{"formula": "delta-AuSn", "sg": "P63/mmc", "xc": "PET-MAD-S 1.6 (machine-learned potential)", "atomic volume [Å³/atom]": 23.0, "observed": "volume 22.35 Å³/atom (diffraction)"}
{"formula": "Ni7Al", "sg": "I4/mmm", "xc": "MS-B86bl", "net magnetization [μB/atom]": 0.44}
{"formula": "ScHf2NbO8", "sg": "I-4", "xc": "DFT (PBEsol)", "harmonic mean of the directional hole effective masses [m₀]": 1.716, "G_Hill [GPa]": 43.50, "Young's modulus (Voigt–Reuss–Hill average) [GPa]": 121.2, "C11 [GPa]": 390.1, "C12 [GPa]": 143.9}
{"formula": "GdSeF", "sg": "P4/nmm", "xc": "r2SCAN meta-GGA", "lowest q = 0 optical phonon frequency ν_opt (minus sign if imaginary) [cm⁻¹]": 79.46}
{"formula": "Ag2HgGeSe2Te2", "sg": "Fmm2", "case": "under uniaxial strain of +3% in the [100] direction, other dimensions fixed", "xc": "DFT (PBEsol)", "energy relative to the unstrained structure [meV/atom]": 5.033, "uniaxial normal stress (compression negative) [GPa]": 1.840}
{"formula": "In4NAs3", "sg": "Pmm2", "xc": "DFT (PBEsol)", "DOS near E_F (about ±0.2 eV) [states/eV per atom]": 0.051}
{"formula": "Mg3VO4", "sg": "P2/c", "case": "(100)-plane biaxial strain: -3.6%", "xc": "r²SCAN+SOC", "calculated minimum vertical band gap [eV]": 2.545}
{"formula": "ZnGa2SSe3", "sg": "P1", "xc": "r2SCAN meta-GGA", "average high-frequency dielectric constant": 6.428, "directionally averaged long-wavelength refractive index": 2.535}
{"formula": "ZnInAsSe", "sg": "R3m", "case": "(0001)-plane biaxial strain: -1%", "xc": "PBEsol+D3", "atomic volume [Å³/atom]": 25.0}
{"formula": "Ca2Ga2S5", "sg": "P-3m1", "xc": "HSE06+D3", "calculated bandgap [eV]": 1.77}
{"formula": "Rb2NbSeBr3F2", "sg": "Fmm2", "xc": "HISS", "calculated bandgap [eV]": 3.01}
{"formula": "InBiS3", "sg": "Cmc21", "xc": "rVV10", "average electron effective mass [m₀]": 0.32}